Compound & Space group & System & Method & Remark & Volume per atom [Å^3/atom] & experiment \\
\hline
HfZrV2Si4 & #25 & - & SevenNet-l3i5 (machine-learned potential) & doubtful: it relaxed to a cell whose proportions differ from the given one's by over 8% & 15.7 & - \\
La3YO6 & #148 & - & SevenNet-0 (machine-learned potential) & - & 17.7 & - \\
L12 NbCo3 & #221 & - & DFT (PBEsol) & - & 11.5 & - \\
cubic ZrO2 & Fm-3m & at 2.5 GPa & SevenNet-0 (machine-learned potential) & - & 11.3 & ZrO2 (Fm-3m) at ambient pressure: volume = 11.34 Å³/atom (diffraction) \\
ZrTi5C2N2 & #5 & - & MACE-MPA-0 (machine-learned potential) & - & 12.2 & - \\
InAlP2 & #115 & +0.5% uniaxial strain along [001] & GFN1-xTB (tight binding) & - & 23.8 & - \\
ScCdInO4 & #160 & -3% biaxial strain in the (11-20) plane & PET-OMAD-S (machine-learned potential) & - & 13.4 & - \\
Ba2PbOsO6 & Fm-3m & at 3 GPa & PET-OMat-S (machine-learned potential) & - & 16.1 & - \\
Ge3Si3N8 & #159 & - & PET-OMAD-S (machine-learned potential) & - & 11.4 & - \\
GaIn2BN4 & Pm & - & DFT (PBEsol) & - & 11.6 & - \\
TiCu & #129 & - & DFT (LDA) & - & 13.4 & volume = 14.22 Å³/atom (diffraction) \\
BeZnO2 & #156 & - & PET-MAD-S 1.6 (machine-learned potential) & - & 9.2 & - \\
diamond-cubic Ge & Fd-3m & - & SevenNet-l3i5 (machine-learned potential) & - & 23.8 & volume = 22.63 Å³/atom (diffraction) \\
WVS2Se2 & #187 & - & PBE+D3(BJ) & - & 18.1 & - \\
Al2PSb & P-4m2 & - & rev-vdW-DF2 & - & 25.1 & - \\
GaInO3 & #194 & - & MACE-MPA-0 (machine-learned potential) & - & 12.0 & volume = 11.42 Å³/atom (diffraction) \\
Ca2NBr & R-3m & +1.5% biaxial strain in the (0001) plane & rev-vdW-DF2 & - & 20.5 & - \\
HfW & #123 & - & DFT (r2SCAN) & - & 18.5 & - \\
ScHS2 & #36 & +1% biaxial strain in the (010) plane & PET-OMat-S+D3(BJ) (machine-learned potential) & - & 19.1 & - \\
Al6N5P & #8 & - & DFT (PBEsol) & - & 11.8 & - \\
zirconium titanate & #12 & -0.75% biaxial strain in the (010) plane & DFT (PBEsol) & - & 13.1 & - \\
tungstic oxide & #63 & - & MACE-MPA-0 (machine-learned potential) & - & 14.5 & WO3 (P21/c): volume = 13.22 Å³/atom (diffraction) \\
TiSi2O6 & #21 & -1.5% biaxial strain in the (001) plane & DFT (r2SCAN) & - & 15.4 & - \\
silicon dioxide & #33 & -1.5% uniaxial strain along [001] & MACE-MPA-0 (machine-learned potential) & - & 15.5 & unstrained SiO2 (P3121): volume = 12.58 Å³/atom (diffraction) \\
AuInO2 & #194 & - & MACE-MPA-0 (machine-learned potential) & - & 15.6 & - \\
Hf2ZrTiS8 & #121 & - & SevenNet-l3i5+D3(BJ) (machine-learned potential) & - & 19.8 & - \\
matlockite PbFCl & - & at 2 GPa & DFT (PBEsol) & - & 19.2 & PbFCl (P4/nmm) at ambient pressure: volume = 20.31 Å³/atom (diffraction) \\
TaVO5 & #12 & - & PBE+U & - & 13.1 & TaVO5 (Pnma): volume = 16.19 Å³/atom (diffraction) \\
zinc silicon nitride & #160 & - & PBE+D3(BJ) & - & 10.5 & - \\
Hf3TaC4 & #166 & - & PET-OMat-S (machine-learned potential) & - & 12.2 & - \\
B1 titanium monocarbide & - & - & vdW-DF-cx & - & 10.0 & volume = 10.13 Å³/atom (diffraction) \\
LaPd3B & #221 & at 4 GPa & DFT (PBEsol) & - & 16.0 & LaPd3B (Pm-3m) at ambient pressure: volume = 15.13 Å³/atom (diffraction) \\